First-principles data

Formula; Symmetry; Case; Method; Remark; Result; experiment
Si₇C₃Ge₄; No. 1; bismuth on the silicon site (BiSi) (site 6 of 7), 1-in-14 replacement; DFT-LDA; -; density of states N(E) averaged over approximately EF ± 0.4 eV 0.121 states/eV per atom; -
silver tetrathioarsenate; No. 121; -; DSH; -; "calculated largest gap near EF 1.994 eV; calculated electronic gap between occupied and empty levels 1.994 eV"; -
Ti₃Ta₃V₂C₄; No. 156; molybdenum on the tantalum site (Mo_Ta) (site 2 of 3), 1-in-12 replacement; DFT (r2SCAN); -; ΔE_sub 1.31 eV; -
La6AgGa; C2/m; Zn substituting for Ag, 1 in 4; DFT (PBEsol); -; ΔE_sub -0.10 eV; -
Na₂CdTiO₄(100) surface; No. 82; film thickness 5.1 Å; r²SCAN+D3(BJ)-ATM; -; surface formation energy 0.88 J/m2; -
K₂H₂Co₃V₂O₁₀; No. 12; nitrogen on the oxygen site (N_O) (site 4 of 4), 1-in-20 replacement; DFT (PBEsol); -; "unit cell dimension a 14.94 Å; unit-cell parameter b 5.795 Å; unit-cell edge length c 5.151 Å; average distance from the impurity site to its closest neighbour 1.752 Å; relative change in mean atomic volume -0.234 %"; -
Si₄CSn₂Ge; No. 8; -; HISS; doubtful: the cell and its end members may not have kept one structure; enthalpy of mixing ΔH_mix from the Cm end members Si₄CGe₃ and Si₄CSn₃ 125.1 meV/atom; -
Mg₂CdSn₃O₆; No. 8; neutral missing cadmium atom (VCd), cell size N_atoms = 48; HISS; -; "calculated largest gap near EF 1.998 eV; calculated electronic gap between occupied and empty levels 0.978 eV"; -
Ir₂CoAl₄(0001) surface; No. 166; film thickness 19.9 Å; optB86b-vdW; -; density of states N(E) averaged over approximately EF ± 0.2 eV 0.514 states/eV per atom; -
CdZn₂SSe₂; No. 119; -; Stillinger-Weber (force field); -; bulk modulus B0 71 GPa; -
Sr₃Au₃Al₂; No. 11; silver on the gold site (AgAu) (8-fold site), 1-in-12 replacement; r²SCAN+SOC; -; density of states N(E) averaged over approximately EF ± 0.4 eV 0.547 states/eV per atom; -
SbAlTe₃; No. 2; -; SCAN+rVV10; doubtful: it includes the strain energy of another functional's geometry; E_f -0.16 eV/atom; -
Pt₃SeS₅; -; 2D slab; HISS; doubtful; CBM depth below vacuum 4.09 eV; -
YAgSe₂; No. 164; -; mBEEF; doubtful: it includes the strain energy of another functional's geometry; E_f -1.32 eV/atom; -
Ta₅Te₄; No. 87; -; DFT-LDA; -; density of states N(E) averaged over approximately EF ± 0.4 eV 0.591 states/eV per atom; -
α-gallium mononitride; -; -; DFT (PBEsol); -; bulk modulus B0 188 GPa; bulk modulus = 180 GPa
WTiSiGe₃; No. 5; neutral missing tungsten atom (VW), cell size N_atoms = 36; rev-vdW-DF2; -; density of states N(E) averaged over approximately EF ± 0.4 eV 0.397 states/eV per atom; -
ordered GaAs₀.₅Sb₀.₅(100) surface; No. 4; film thickness 7.6 Å; DFT (PBEsol); -; density of states N(E) averaged over approximately EF ± 0.2 eV 0.277 states/eV per atom; -
tricalcium dinitride(100) surface; No. 12; film thickness 19.4 Å; DFT (r2SCAN); -; CBM depth below vacuum 1.80 eV; -
ordered Sn₀.₅Ge₀.₄Si₀.₁; No. 8; neutral missing tin atom (VSn) (site 5 of 5), cell size N_atoms = 30; DFT (PBEsol); -; density of states N(E) averaged over approximately EF ± 0.4 eV 0.316 states/eV per atom; -
BaLa₂Zn₃(101) surface; No. 123; film thickness 14.3 Å; DFT (r2SCAN); -; "mean NN distance 3.119 Å; separation of the film's two opposite outermost atomic planes 12.75 Å; minimum distance between any two atoms 2.681 Å"; -
Ru₂PdNi₃GeSi₂; No. 38; -; DFT (r2SCAN); -; V/N 12.4 Å^3/atom; -
Na2Al2SSe3; C2; Sn substituting for Al, 1 in 8; hybrid DFT (HSE06); -; ΔE_sub 2.67 eV; -
indium monobismuthide; No. 187; -; MACE-MPA-0 (machine-learned potential); -; V/N 30.5 Å^3/atom; InBi (P4/nmm): volume = 29.88 Å³/atom (diffraction)